DFT results

In experiments on Li7SbO6 (R3), the volume is 9.05 Å³/atom (diffraction).
Task: estimate the r2SCAN meta-GGA result for rhombohedral Li7SbO6 (space group R3, No. 146).
Answer: volume 9 Å³ per atom

Task: estimate the r2SCAN meta-GGA result for monoclinic TaMo2W3Al2 (space group C2, No. 5) (-1% (001) biaxial strain).
Answer: volume 15 Å³ per atom

Q: What does DFT (PBEsol) give for rhombohedral Ni2CuIn4 (space group R-3m, No. 166)?
A: The volume is 18 Å³ per atom.

As measured, unstrained NbC (Fm-3m) has a volume of 11.16 Å³/atom (diffraction).
Q: What does r2SCAN meta-GGA give for rocksalt niobium(IV) carbide (-0.8% (110) biaxial strain)?
A: The volume is 11 Å³ per atom.

Q: What does PET-OMat-S (machine-learned potential) give for tetragonal ZnHgSe2 (space group P-4m2, No. 115)?
A: The volume is 27 Å³ per atom.

Q: What does DFT (PBEsol) give for monoclinic Ta9Nb2 (space group C2/m, No. 12)?
A: The volume is 18 Å³ per atom.

Q: What does SevenNet-0 (machine-learned potential) give for rhombohedral YSc2Al2N5 (space group R3m, No. 160)?
A: The volume is 11 Å³ per atom.

Q: What does DFT (PBEsol) give for tetragonal PuIr2Si2 (space group P4/nmm, No. 129) (under uniaxial strain of +0.75% in the [110] direction) (remark: not the ground state)?
A: The volume is 16 Å³ per atom.

Task: estimate the MS2 result for cubic magnesium germanide.
Answer: volume 22 Å³ per atom

Q: What does r2SCAN meta-GGA give for monoclinic Rb2ScSbTe4 (space group P2/m, No. 10)?
A: The volume is 36 Å³ per atom.

Task: estimate the DFT (PBEsol) result for trigonal SiGeC2 (space group P3m1, No. 156) (P = 8 GPa).
Answer: volume 11 Å³ per atom

When unstrained YAlO3 (P63/mmc) is measured, the volume is 12.34 Å³/atom (diffraction).
Q: What does PET-OMat-S (machine-learned potential) give for orthorhombic yttrium orthoaluminate (+3% (100) biaxial strain)?
A: The volume is 11 Å³ per atom.

Q: What does DFT (PBEsol) give for monoclinic Sc3PSe2 (space group C2/c, No. 15)?
A: The volume is 19 Å³ per atom.

Task: estimate the r2SCAN meta-GGA result for tetragonal Pt2Ni3Al5 (space group P4/mmm, No. 123).
Answer: volume 13 Å³ per atom

Task: estimate the HSE06 hybrid DFT result for CsRb2MnO4 (space group I-42m) (at 1.5 GPa).
Answer: volume 21 Å³ per atom

Q: What does r2SCAN meta-GGA give for LaPbBi2 (space group P4/mmm)?
A: The volume is 31 Å³ per atom.

Q: What does DFT-LDA give for monoclinic molybdenum diselenide (space group C2/m, No. 12)?
A: The volume is 20 Å³ per atom.

Q: What does PET-MAD-S 1.6 (machine-learned potential) give for MoPd4 (space group I4/mmm)?
A: The volume is 15 Å³ per atom.

Q: What does EAM (force field) give for monoclinic Ti2W3Ni (space group C2, No. 5) (remark: doubtful)?
A: The volume is 16 Å³ per atom.

Q: What does MS0 give for tetragonal HfAuSi2 (space group P4/nmm, No. 129)?
A: The volume is 16 Å³ per atom.

Q: What does vdW-DF2 give for ZrNb2Mn (space group P4/mmm) (+4.5% uniaxial strain along [110])?
A: The volume is 19 Å³ per atom.

Experiment gives CdSe (P63mc) a volume of 28.05 Å³/atom (diffraction).
Q: What does DFT-LDA give for zinc-blende CdSe (space group F-43m)?
A: The volume is 28 Å³ per atom.

Measurements on HfPt3 (P63/mmc) find a volume of 15.83 Å³/atom (diffraction).
Q: What does PET-OMat-S (machine-learned potential) give for L12 HfPt3 (space group Pm-3m)?
A: The volume is 16 Å³ per atom.

Q: What does vdW-DF3-opt2 give for rhombohedral SrIn2As2 (space group R-3m, No. 166)?
A: The volume is 29 Å³ per atom.

Task: estimate the DFT (PBEsol) result for rhombohedral NbW6Al (space group R-3m, No. 166).
Answer: volume 16 Å³ per atom

Q: What does r2SCAN+D3(BJ) give for trigonal vanadium diselenide (space group P-3m1, No. 164) (nonmagnetic calculation)?
A: The volume is 20 Å³ per atom.

Task: estimate the HSE06 hybrid DFT result for orthorhombic La4CoBiSb (space group Amm2, No. 38).
Answer: volume 30 Å³ per atom

Q: What does HSE06 hybrid DFT give for rhombohedral Lu2SiSe (space group R-3m, No. 166)?
A: The volume is 23 Å³ per atom.

Q: What does DFT (PBEsol) give for orthorhombic MgAgZn2Te4 (space group Ama2, No. 40)?
A: The volume is 30 Å³ per atom.

Q: What does SevenNet-0 (machine-learned potential) give for hexagonal CuZnAs (space group P6_3mc, No. 186) (-4.5% (11-20) biaxial strain)?
A: The volume is 17 Å³ per atom.

Experimentally, CuTi (P4/mmm) has a volume of 14.08 Å³/atom (diffraction).
Task: estimate the r2SCAN meta-GGA result for CsCl-type CuTi.
Answer: volume 14 Å³ per atom

Experiment gives Ca2In (Pnma) at ambient pressure a volume of 32.53 Å³/atom (diffraction).
Task: estimate the HSE06 hybrid DFT result for orthorhombic Ca2In (space group Cmcm, No. 63) (P = 3 GPa).
Answer: volume 30 Å³ per atom